With r²SCAN, we obtain for CaPt6B2 in P6/mmm a lattice parameter a of 5.560 Å, a lattice constant c of 5.486 Å, a calculated density of 13.93 g/cm³ and a mean nearest-neighbour distance of 2.238 Å.
Calculations on orthorhombic platinum monosilicide with r²SCAN yield a lattice parameter a of 5.607 Å, a unit cell dimension b of 3.611 Å, a lattice constant c of 5.957 Å, a calculated density of 12.29 g/cm³, a mean nearest-neighbour distance of 2.416 Å and an average distance from Si to its 8 nearest neighbors of 2.611 Å. In the lab, it shows a = 5.93 Å (oP8, on the paper's own axes) and a density of 12.4 g/cm³ (MnP type).
With r²SCAN, we obtain for InB3N4 in Cm ((001) biaxial strain, ε = -0.5%) a lattice parameter a of 9.429 Å, a unit cell dimension b of 2.641 Å, a lattice constant c of 5.721 Å, a calculated density of 4.888 g/cm³, a mean nearest-neighbour distance of 1.564 Å and a shortest N–neighbor distance in the first coordination shell of 1.466 Å.
With HSE06, we obtain for Al2In2PAsSb2 in Cm (-1.5% uniaxial strain along [100]) a lattice parameter a of 14.06 Å, a unit cell dimension b of 4.286 Å, a lattice constant c of 7.462 Å, a calculated density of 4.741 g/cm³, a mean nearest-neighbour distance of 2.534 Å and a shortest In–neighbor distance in the first coordination shell of 2.544 Å.
Calculations on Pd5SnSe2 in I4/mmm with r2SCAN+D3(BJ) yield a lattice parameter a of 3.980 Å, a lattice constant c of 18.01 Å, a calculated density of 9.418 g/cm³, a mean nearest-neighbour distance of 2.575 Å, a shortest Pd–neighbor distance in the first coordination shell of 2.497 Å and a distance from palladium to the furthest atom in its first coordination sphere of 2.814 Å.
With PBEsol, we obtain for PrPt5 in Cmmm a lattice parameter a of 5.331 Å, a unit cell dimension b of 9.234 Å, a lattice constant c of 4.375 Å, a calculated density of 17.21 g/cm³, a mean nearest-neighbour distance of 2.737 Å and an average distance from Pr to its 18 nearest neighbors of 3.325 Å.
With r2SCAN+D3(BJ), we obtain for ordered Mg0.5Zn0.5PbBr4 in C2/m (-4.5% uniaxial deformation along [010]) a lattice parameter a of 12.67 Å, a unit cell dimension b of 7.625 Å, a lattice constant c of 9.441 Å, a calculated density of 5.310 g/cm³, a mean nearest-neighbour distance of 2.716 Å and a shortest Mg–neighbor distance in the first coordination shell of 2.674 Å.
With PBEsol, we obtain for LaInOSe2 in P4/nmm a lattice parameter a of 4.089 Å, a lattice constant c of 13.38 Å, a calculated density of 6.350 g/cm³ and a mean nearest-neighbour distance of 2.483 Å.
With r²SCAN, we obtain for 2H-YCuO2 in P63/mmc (+1.6% uniaxial deformation along [0001]) a lattice parameter a of 3.513 Å, a lattice constant c of 11.51 Å, a calculated density of 4.978 g/cm³, a mean nearest-neighbour distance of 1.939 Å, a shortest Cu–neighbor distance in the first coordination shell of 1.823 Å and a distance from copper to the furthest atom in its first coordination sphere of 1.823 Å. Measurements on unstrained YCuO2 (P63/mmc) find a = 3.522, c = 11.42 Å (powder).
With HSE06, we obtain for SnGeSi6 in Pmm2 (at 1 GPa) a lattice parameter a of 3.942 Å, a unit cell dimension b of 3.942 Å, a lattice constant c of 11.20 Å, a calculated density of 3.432 g/cm³, a mean nearest-neighbour distance of 2.392 Å and a shortest Ge–neighbor distance in the first coordination shell of 2.405 Å.
With r²SCAN, we obtain for KNa2PO3S in Cm a lattice parameter a of 7.672 Å, a unit cell dimension b of 7.903 Å, a lattice constant c of 5.481 Å, a calculated density of 2.482 g/cm³, a mean nearest-neighbour distance of 1.945 Å and a β angle of the conventional unit cell of 127.9 degrees.
Calculations on α-quartz SiO2 in P3221 (-1% biaxial strain in the (0001) plane) with r²SCAN yield a lattice parameter a of 4.870 Å, a lattice constant c of 5.430 Å, a calculated density of 2.683 g/cm³, a mean nearest-neighbour distance of 1.611 Å, a shortest O–neighbor distance in the first coordination shell of 1.611 Å and a distance from oxygen to the furthest atom in its first coordination sphere of 1.616 Å. Measurements on unstrained SiO2 (α quartz, P3121) find a = 4.9, c = 5.39 Å (298 K). Measurements on unstrained SiO2 (β-quartz (low-temperature, trigonal), P3121) find a density of 2.65 g/cm³ (298 K).
With r²SCAN, we obtain for NiAuIn2 in P4/mmm (under an applied pressure of 10 GPa) a lattice parameter a of 3.056 Å, a lattice constant c of 6.941 Å, a calculated density of 12.43 g/cm³, a mean nearest-neighbour distance of 2.715 Å and an average nearest-neighbor distance at the 8-coordinate Ni site of 2.654 Å.
Calculations on Cs2CaI4 in I4/mmm ((001) biaxial strain, ε = -0.8%) with r²SCAN yield a lattice parameter a of 6.081 Å, a lattice constant c of 19.38 Å, a calculated density of 3.771 g/cm³, a mean nearest-neighbour distance of 3.294 Å, a shortest Ca–neighbor distance in the first coordination shell of 3.040 Å and a distance from calcium to the furthest atom in its first coordination sphere of 3.136 Å.
Calculations on ordered Cd0.5Zn0.5Se0.5Te0.5 in Pmm2 ((001) biaxial strain, ε = +1%) with r²SCAN yield a lattice parameter a of 4.332 Å, a unit cell dimension b of 4.388 Å, a lattice constant c of 6.069 Å, a calculated density of 5.532 g/cm³, a mean nearest-neighbour distance of 2.590 Å and a shortest Cd–neighbor distance in the first coordination shell of 2.671 Å.
With r²SCAN, we obtain for La2AgIn3 in P3m1 (under an applied pressure of 6 GPa) a lattice parameter a of 4.819 Å, a lattice constant c of 7.610 Å, a calculated density of 7.923 g/cm³, a mean nearest-neighbour distance of 2.966 Å, a shortest In–neighbor distance in the first coordination shell of 2.820 Å and a distance from indium to the furthest atom in its first coordination sphere of 3.673 Å.
Calculations on Pb5C2Ge3 in R3m (at 4 GPa) with r²SCAN yield a lattice parameter a of 4.079 Å, a lattice constant c of 51.73 Å, a calculated density of 8.539 g/cm³, a mean nearest-neighbour distance of 2.441 Å and an average first-shell bond length around the Pb site of 2.468 Å.
With r²SCAN, we obtain for Sc2InAl3N6 in P-3m1 a lattice parameter a of 3.051 Å, a lattice constant c of 14.95 Å, a calculated density of 5.093 g/cm³ and a mean nearest-neighbour distance of 2.123 Å.
Calculations on ordered Ge0.25Si0.75 in Pmma (-1% uniaxial deformation along [100]) with r²SCAN yield a lattice parameter a of 3.847 Å, a unit cell dimension b of 3.890 Å, a lattice constant c of 11.01 Å, a calculated density of 3.163 g/cm³, a mean nearest-neighbour distance of 2.363 Å and a shortest Si–neighbor distance in the first coordination shell of 2.353 Å.
With rVV10, we obtain for AgNCO in P21/m a lattice parameter a of 3.317 Å, a unit cell dimension b of 6.418 Å, a lattice constant c of 5.655 Å, a calculated density of 4.135 g/cm³, a mean nearest-neighbour distance of 1.432 Å and a β angle of the conventional unit cell of 90.70 degrees. As measured, AgNCO (P21/m) has a = 5.474, b = 6.378, c = 3.417 Å (neutron powder diffraction, on the paper's own axes) and a density of 4 g/cm³ (cyanate).
With r²SCAN, we obtain for CsK4H5 in C2/m (-1.5% biaxial strain in the (001) plane) a lattice parameter a of 13.42 Å, a unit cell dimension b of 4.029 Å, a lattice constant c of 10.18 Å, a calculated density of 2.032 g/cm³, a mean nearest-neighbour distance of 2.785 Å and a shortest Cs–neighbor distance in the first coordination shell of 3.049 Å.
Calculations on CsK3AuCl3 in Pm-3m ((111) biaxial strain, ε = -3%) with r²SCAN yield a lattice parameter a of 6.575 Å, a calculated density of 3.243 g/cm³, a mean nearest-neighbour distance of 3.287 Å, a shortest Cl–neighbor distance in the first coordination shell of 3.287 Å, a distance from chlorine to the furthest atom in its first coordination sphere of 3.287 Å and an out-of-plane strain ε_⊥ for the (111) orientation of 3.418 %.
Calculations on ordered Cs0.5Rb0.5InO in Cm with r²SCAN yield a lattice parameter a of 14.14 Å, a unit cell dimension b of 3.592 Å, a lattice constant c of 6.564 Å, a calculated density of 4.978 g/cm³, a mean nearest-neighbour distance of 2.464 Å and a β angle of the conventional unit cell of 106.2 degrees.
With r²SCAN, we obtain for LaSbS2F2 in Pmn21 (+1.5% biaxial strain in the (001) plane) a lattice parameter a of 4.025 Å, a unit cell dimension b of 7.066 Å, a lattice constant c of 8.502 Å, a calculated density of 4.982 g/cm³, a mean nearest-neighbour distance of 2.435 Å and a distance from lanthanum to the furthest atom in its first coordination sphere of 2.383 Å.